DFT results

| Formula | Symmetry | System | Theory | Remark | Cell volume per atom [Å³/atom] | measured |
|---|---|---|---|---|---|---|
| CaPdTe | F-43m, cubic | - | LAK | - | 25.9 | - |
| ZrTa3Ge2 | Fmm2 | - | GGA-PBEsol | - | 17.1 | - |
| VNi | P4/nmm, tetragonal | - | PET-OMat-S (machine-learned potential) | - | 12.0 | - |
| Ti2Ge | Fmmm, orthorhombic | - | GGA-PBEsol | - | 15.7 | - |
| Sc4C2SbP | P-6m2, hexagonal | - | r2SCAN-L | - | 16.9 | - |
| TlCdInI2Br4 | C2 | - | DFT-LDA | - | 33.5 | - |
| Ge7C | Amm2, orthorhombic | +1.6% biaxial strain in the (001) plane | GGA-PBEsol | - | 20.2 | - |
| TiSe | P63/mmc, hexagonal | -1% uniaxial strain along [0001] | HSE | - | 16.6 | unstrained TiSe (P63/mmc): volume = 17.06 Å³/atom (diffraction) |
| Cs2Rb2I3Br | Cm, monoclinic | - | GGA-PBEsol | - | 49.5 | - |
| PdZnAgCu | P4mm | - | HSE | doubtful: it relaxed to a cell whose proportions differ from the given one's by over 8% | 14.7 | - |
| CrGa | P213 | - | PET-OMat-S (machine-learned potential) | not the ground state | 14.3 | CrGa (R-3m): volume = 13.78 Å³/atom (diffraction) |
| MgZnO2 | P-3m1, trigonal | +0.5% uniaxial strain along [0001] | r²SCAN | - | 9.5 | - |
| delta-WN | P-6m2, hexagonal | - | mBEEF | - | 10.0 | volume = 10.23 Å³/atom (diffraction) |
| Re2MoS4SeTe | Cm, monoclinic | - | rVV10 | - | 20.2 | - |
| Cd5S2Se3 | R3m, rhombohedral | - | Stillinger-Weber (force field) | - | 26.5 | - |
| Ni2ZnSb | Fm-3m, cubic | - | HSE | - | 13.6 | - |
| IrRhCuGa | F-43m, cubic | - | HSE | - | 13.2 | - |
| Rb2LiIrCl6 | I4/m, tetragonal | - | GGA-PBEsol | - | 23.6 | - |
| CsSrF3 | R-3c | - | GGA-PBEsol | - | 21.0 | - |
| InGaBAlP4 | Pm | - | GGA-PBEsol | - | 19.0 | - |
| Ba2ZnAu | P3m1, trigonal | - | GGA-PBEsol | - | 38.7 | - |
| In7N2P4As | R3m, rhombohedral | - | GFN1-xTB (tight binding) | - | 24.0 | - |
| InAl2N3 | Imm2, orthorhombic | +1.2% biaxial strain in the (001) plane | PET-MAD-S 1.6 (machine-learned potential) | - | 12.0 | - |
| Cs2Pb2STe2 | C2/m | - | GGA-PBEsol | - | 42.6 | - |
| TiSnS4 | P2221, orthorhombic | - | r²SCAN | - | 27.1 | - |
| ScLaAl2Si2 | P-3m1, trigonal | - | TM | - | 19.7 | - |
| AlAsSiO | P4/nmm, tetragonal | - | r²SCAN | - | 16.1 | - |
| Sb3O4I | P4/mmm, tetragonal | - | GGA-PBEsol | - | 17.3 | - |
| KMg3ZnPAs2 | Pmm2, orthorhombic | - | GGA-PBEsol | - | 23.2 | - |
| CaCuGaAl2 | I4mm, tetragonal | - | SCAN+rVV10 | - | 18.1 | - |
| SrSnS2 | Cm, monoclinic | - | HSE | - | 26.9 | - |
| CsGeSbI6 | P312 | at 2 GPa | MACE-MPA-0 (machine-learned potential) | - | 43.1 | - |